Computed values

[r²SCAN] HfTaC2 in R-3m: mean linear thermal expansion at 300 K in the full quasi-harmonic approximation by r2SCAN = 5.8 10⁻⁶/K, share of the positive part of the expansion at 300 K that modes with a negative Grüneisen parameter cancel, by r2SCAN = 0.00 % [expt.: HfTaC2 (alloy, Fm-3m): linear thermal expansion coefficient = 7.41 10⁻⁶/K (95.7% dense, 298 to 2273 K)]
[r2SCAN+rVV10] ThW2Si2C in P4/mmm, tetragonal, (001) surface plane: work function = 3.14 eV